First-principles data

1. hcp La (space group P6_3/mmc): GGA-PBEsol (remark: doubtful) average v_F 3.368 10⁵ m/s
2. fcc Ag: optB86b-vdW average v_F 14.10 10⁵ m/s, polycrystalline shear modulus in the Voigt-Reuss-Hill approximation 32.57 GPa, Young's modulus (Voigt–Reuss–Hill average) 88.79 GPa, elastic modulus C11 131.1 GPa, elastic modulus C12 96.71 GPa, elastic modulus C44 49.90 GPa; vs experiment: shear modulus 30.3 GPa (293 K, isotropic aggregate), Young's modulus 79 GPa (fcc), C11 124 GPa (single crystal, 300 K), C12 93.4 GPa (single crystal, 293 K), C44 46.4 GPa (single crystal, 300 K, ultrasonic pulse-echo)
3. hexagonal ZrN (space group P6_3/mmc): DFT-LDA (remark: doubtful) average v_F 4.832 10⁵ m/s
4. LaInN2 (space group P4/mmm), at 12 GPa: r²SCAN (remark: doubtful) average v_F 3.145 10⁵ m/s